Calculated properties

PET-OMAD-S (machine-learned potential) predicts that Co2ZrSi2 [I4/mmm] ([100], [001] shear strain component = +2.25%) has an energy relative to the unstrained structure of 2.381 meV per atom and a shear stress of 2.559 GPa.
DFT-r2SCAN predicts that Hf2ZrTiO8 [C222] (biaxially strained by +0.5% in the (001) plane) (remark: without LO-TO splitting) has a highest Γ-point phonon frequency of 833 cm-1.
DFT-PBE gives Hf2ZrGeO8 [P-4m2] (at a pressure of 1.5 GPa) an a-axis length of 3.533 Å, a cell parameter along the c axis of 10.63 Å, a ρ of 8.118 g/cm^3 and a mean NN distance of 2.013 Å.
HSE06@PBE gives InGaP2 [Pmn21] (+2% uniaxial strain along [100]) a calculated E_g (direct) of 1.785 eV. In experiments on unstrained InGaP2 (alloy, F-43m), the band gap is 1.9 eV (295 K).
DFT-r2SCAN predicts that AgCd [P-6m2] has an electronic density of states near the Fermi level (within about 0.2 eV) of 0.297 states/eV per atom, a ⟨v_F⟩ of 13.12 10⁵ m/s, a modulus of rigidity (Hill average) of 23.40 GPa, a VRH Young's modulus of 64.12 GPa, an elastic constant C11 of 99.39 GPa and an elastic constant C12 of 69.65 GPa.
PBE0 predicts that ordered Si0.5Ge0.5 [P63mc] has a calculated E_g (direct) of 1.672 eV.
PET-MAD-S 1.6 (machine-learned potential) gives NbRuO4 [Cmmm] an atomic volume of 11 A^3/atom.
DFT-r2SCAN gives Ba3Si6N2O12 [P-3] (ε_[1-100] = -2%, uniaxial) an energy relative to the unstrained structure of 2.619 meV per atom and a longitudinal stress in uniaxial tension (+) or compression (−) of -2.808 GPa.
AM05 predicts that Co3Ni2Si10 [I4/mmm] has an electronic density of states near the Fermi level (within about 0.4 eV) of 0.220 states/eV per atom.
DFT (LDA) predicts that beta-Nb2N [P-31m] (-2.4% biaxial strain in the (0001) plane) has an atomic volume of 13 A^3/atom.
HSE06@PBE gives a two-dimensional (2D) nanosheet of Ga3Se2S a calculated E_g (direct) of 2.880 eV.
SevenNet-0 (machine-learned potential) predicts that VP2O7 [P21] has an atomic volume of 13 A^3/atom. Experimentally, VP2O7 (P21) has a volume of 12.38 Å³/atom (diffraction).